Within HSE06, cuprite (cuprous oxide) is found to have a computed maximum gap around the Fermi energy of 2.034 eV and a computed E_gap (HOMO-LUMO) of 2.034 eV. Experimentally, Cu2O (Pn-3m) has a band gap of 2.17 eV (cuprite). Within HSE06@PBE, a sheet of HfSSe (space group Cm) (1 layer) is found to have a computed E_g (direct) of 1.678 eV. Within PBEsol, the orthorhombic lanthanum scandate(001) surface (space group Pnma, no. 62) (film thickness 5.6 Å) is found to have an electron affinity χ of 2.15 eV. Within MACE-MPA-0+D3(BJ) (machine-learned potential), MgPbO₃ (space group R3c, no. 161) is found to have an atomic volume of 12.2 Å³ per atom. PtNiGeSi (space group P21/m) was studied in LDA (remark: doubtful: it includes the strain energy of another functional's geometry), where its formation energy per atom equals -0.50 eV/atom. Within HSE06, Sc2AlN3 (space group P-3m1) is found to have a computed maximum gap around the Fermi energy of 1.426 eV and a computed E_gap (HOMO-LUMO) of 1.426 eV. Within PBEsol, the KScSTe(112̄0) surface (space group R3m, no. 160) (film thickness 8.1 Å) (remark: doubtful: it includes the strain energy of another functional's geometry) is found to have a surface energy σ of 0.44 J/m^2. the SnPbS₂(110) surface (space group P4/mmm, no. 123) (film thickness 11.7 Å) was studied in PBEsol, where its valence band maximum below the vacuum level equals 4.24 eV. Within PET-OMat-S (machine-learned potential), the (110) surface of fcc Ca (space group Fm-3m) (7.8 Å film) is found to have a surface energy σ of 0.47 J/m^2. ZrTiSi₄ (space group F222, no. 22) was studied in PBEsol, where its density of states N(E) averaged over approximately E_F ± 0.4 eV equals 0.343 states/eV per atom. the W₂Mo₃(100) surface (space group C2/m, no. 12) (film thickness 10.5 Å) was studied in PBEsol, where its surface energy σ equals 3.61 J/m^2. the α-cadmium sulfate(100) surface (film thickness 6.6 Å) was studied in PBE+D3, where its surface energy σ equals 0.62 J/m^2. A sheet of SnSiSSe3 was studied in PBE (remark: doubtful), where its valence band maximum below the vacuum level equals 5.77 eV. Within r2SCAN, B2 MgAu is found to have an atomic volume of 17.4 Å³ per atom. Measurements on it find a volume of 17.31 Å³/atom (diffraction). Within PBE, the IrAl₃(111) surface (space group Pm3̄m, no. 221) (film thickness 13.3 Å) (remark: doubtful: it includes the strain energy of another functional's geometry) is found to have a surface energy σ of 0.80 J/m^2. Within r2SCAN, a neutral magnesium-on-beryllium antisite (Mg_Be) in BeMg₂S₂Se (space group P3m1, no. 156) (24-atom supercell) is found to have a mean radial displacement of the defect's first coordination shell (positive outward) of 0.202 angstrom and a largest host-atom relaxation distance of 0.240 angstrom.